{"formula": "BeCN₂", "sg": "Pc", "xc": "r2SCAN+rVV10", "volume [Å³ per atom]": 9}
{"formula": "stibioclaudetite (SbAsO₃)", "xc": "HSE06+D3", "volume [Å³ per atom]": 16, "measured": "volume = 16.33 Å³/atom (diffraction)"}